| Crystal | Symmetry | Case | Functional | Remark | Result | lab value |
|---|---|---|---|---|---|---|
| tetragonal Pb3Hf2TiO9 | P4/mmm, #123 | at a pressure of 8 GPa | PBE | - | theoretical band gap 1.7 eV | - |
| Mo2TiN3 | P-6m2 | - | PBEsol | without LO-TO splitting | highest zone-center phonon 587 cm-1 | - |
| alpha-LiGaO2 | - | - | rev-vdW-DF2 | - | volume 9 Å³/atom | LiGaO2 (Pna21): volume = 10.75 Å³/atom (diffraction) |
| trigonal SnSSe | P-3m1, #164 | biaxially strained by -1.6% in the (0001) plane | PET-OMat-S+D3(BJ) (machine-learned potential) | - | energy relative to the unstrained cell 5.282 meV/atom; mean in-plane stress, positive in tension -2.380 GPa | - |